First-principles data

the Sn$_{2}$BaBr$_{6}$(0001) surface in P-31m, no. 162 was studied in HSE06, as a correction to r²SCAN+rVV10, where its ionisation energy calculated with HSE06 equals 5.52 eV and its EA (HSE06, most stable surface) equals 2.20 eV.

Within DFT-r2SCAN, Ag$_{2}$BaSiTe$_{4}$ in I222, no. 23 is found to have an elastic shear modulus of 11 GPa and a Young modulus of 29 GPa.

Within r²SCAN+rVV10, TaCa$_{35}$N$_{12}$Te$_{18}$ in P1, no. 1 is found to have a theoretical density of 4.15 g/cm^3, an E$_{hull}$ (compound itself excluded from the hull) of 64 meV atom⁻¹, an E$_{coh}$ of 4.38 eV atom⁻¹ and a density of states at the Fermi level of 0.00 per eV per atom.

PaSbO$_{5}$ in Cmce, no. 64 was studied in DFT-HSE06, where its computed E$_{gap}$ equals 2.68 eV.

Within r²SCAN+rVV10, WMnCu$_{6}$Se$_{8}$ in F-43m, no. 216 is found to have an elastic shear modulus of 23 GPa and a Young modulus of 58 GPa.

V$_{Pt}^{0}$ in L12 PbPt$_{3}$ was studied in r²SCAN with the RPA's correction, where its formation energy of a neutral Pt vacancy including the random phase approximation correction equals 0.57 eV.

Within DFT-r2SCAN, NaCuO2 in C2/m is found to have a volume of 11.4 A^3/atom. In the lab, it shows a volume of 11.44 Å³/atom (diffraction).

Within r²SCAN+U, Ba2Sn3O8 in C2/m is found to have an elongation of the equilibrium morphology of 1.164, a flatness of the equilibrium crystal shape of 1.33, a percentage of total facet area from the dominant form in the equilibrium morphology of 33 %, a ⟨γ⟩_Wulff of 0.79 J m-2, a 5 nm particle formation energy of -2.265 eV atom⁻¹ and a degree of sphericity of the equilibrium crystal habit of 0.91.